ordered MoSe1.5Te0.5, atomically thin sheet by LDA → ionization potential (IP) 5.40 eV
alpha-V2O5 by HSE06 → calculated width of the largest electronic gap close to E_F 3.370 eV, calculated energy gap between occupied and unoccupied states 3.370 eV; vs experiment: optical gap 2.47 eV (orthorhombic alpha-V2O5, powder, UV-Vis absorption)